First-principles data

GW (G₀W₀@PBE) gives GaIn2N4Sc (#156) (at 10 GPa) a computed direct gap E_g,dir of 1.718 eV. Experimentally, unstrained GaInO3 (β-Ga2O3 type, C2/m) has a band gap of 3.3 eV (approximate). HSE06@PBE gives GaInO3 (#155) (-2.25% biaxial strain in the (0001) plane) a computed direct gap E_g,dir of 3.166 eV. PBE gives GaIn2P3 (#44) a computed direct gap E_g,dir of 0.583 eV. HSEsol gives a two-dimensional structure of Se8SnTi3 (+1% biaxial strain in its plane) (remark: doubtful: the run may have ended in a false, metastable or unconverged electronic or spin state) a computed direct gap E_g,dir of 0.201 eV. HSE06@PBE predicts that Cl6Cs2InLi (#166) (+0.8% biaxial strain in the (0001) plane) has a computed direct gap E_g,dir of 4.725 eV. Experimentally, unstrained NaCl (NaCl type, Fm-3m) has a band gap of 8.5 eV. GW (G₀W₀@PBEsol) gives rock salt NaCl (#225) (+2% uniaxial strain along [001], other dimensions held) a computed direct gap E_g,dir of 7.905 eV. PBEsol gives Ca2OF2 (Cmmm) a computed direct gap E_g,dir of 3.305 eV. Experimentally, GaAs (sphalerite, F-43m) has a band gap of 1.43 eV (at Γ). r2SCAN gives 2H-gallium monoarsenide a computed direct gap E_g,dir of 0.963 eV. LDA gives Ca2NH (P-3m1) a computed direct gap E_g,dir of 1.873 eV. r2SCAN predicts that Cd2SeTe4Zn3 (#160) (at 2 GPa) has a computed direct gap E_g,dir of 1.091 eV. PBE+U gives CdO2Zn (#156) (at 20 GPa) a computed direct gap E_g,dir of 0.233 eV. In experiments on unstrained SnO2 (rutile, P42/mnm), the band gap is 3.5 eV. PBE gives rutile SnO2 (P42/mnm) (-1% biaxial strain in the (001) plane) a computed direct gap E_g,dir of 0.712 eV. When SnS (Pnma) is measured, the smallest direct gap is 1.28 eV (orthorhombic puckered-layer (Pmcn), 300 K, polarized reflection/transmission). GW (G₀W₀@PBE) gives alpha-SnS (Pnma) (remark: doubtful) a computed direct gap E_g,dir of 1.225 eV. HSE03 predicts that a two-dimensional structure of BiTeI (bismuth tellurium iodide) has a computed direct gap E_g,dir of 2.363 eV. Measurements on MgTiO3 (geikielite, R-3) find a band gap of 3.7 eV. PBEsol0 predicts that MgTiO3 (magnesium titanium trioxide) (#99) has a computed direct gap E_g,dir of 5.727 eV. PBEsol gives GeSi3O8 (Immm) (+1.5% biaxial strain in the (001) plane) a computed direct gap E_g,dir of 3.490 eV. HSEsol predicts that HfS3Sn (#62) (-1% uniaxial strain along [010]) has a computed direct gap E_g,dir of 1.419 eV. PBEsol predicts that Cd2STe (#156) (+0.75% biaxial strain in the (0001) plane) (remark: doubtful: the gap is so narrow that the bands may be crossed or inverted) has a computed direct gap E_g,dir of 0.049 eV. When AlN (F-43m) is measured, the smallest direct gap is 5.93 eV (film, spectroscopic ellipsometry). HSE06@PBE predicts that cubic aluminium nitride (#216) has a computed direct gap E_g,dir of 5.514 eV. PBE0@PBE predicts that Cl8HfZr (#3) (+1% biaxial strain in the (001) plane) has a computed direct gap E_g,dir of 6.024 eV. GW (G₀W₀@PBE) gives BaO6PbZr2 (#8) a computed direct gap E_g,dir of 5.006 eV. r2SCAN0 predicts that pyrochlore LHO has a computed direct gap E_g,dir of 7.253 eV. HSE06 gives InB3N4 (P-43m) a computed direct gap E_g,dir of 4.664 eV. GW (G₀W₀@PBE) predicts that GeSi (#187) (-1.6% biaxial strain in the (0001) plane) has a computed direct gap E_g,dir of 1.411 eV. HSE06 gives tetragonal zirconium oxide sulfide (#129) a computed direct gap E_g,dir of 1.548 eV. GW (G₀W₀@PBE) predicts that NaYF4 (sodium yttrium tetrafluoride) (#166) (on the lattice of NaInF4) has a computed direct gap E_g,dir of 10.80 eV. HSE06@PBE predicts that I2Li4PbSe2 (#123) (+2.4% uniaxial strain along [100]) has a computed direct gap E_g,dir of 1.366 eV. LDA gives ClCuFH (#160) (+2% biaxial strain in the (0001) plane, other dimensions held) a computed direct gap E_g,dir of 0.924 eV. GW (G₀W₀@PBE) gives CCdSSi (#156) a computed direct gap E_g,dir of 1.681 eV. HSE06@PBE gives HfPbS3 (#62) (-1.5% uniaxial strain along [010]) a computed direct gap E_g,dir of 2.362 eV. GW (G₀W₀@PBEsol) predicts that Al4SSeTe2 (#156) has a computed direct gap E_g,dir of 2.018 eV. GW (G₀W₀@PBE) gives CaHBr (P4/nmm) (+2% biaxial strain in the (001) plane) a computed direct gap E_g,dir of 5.994 eV.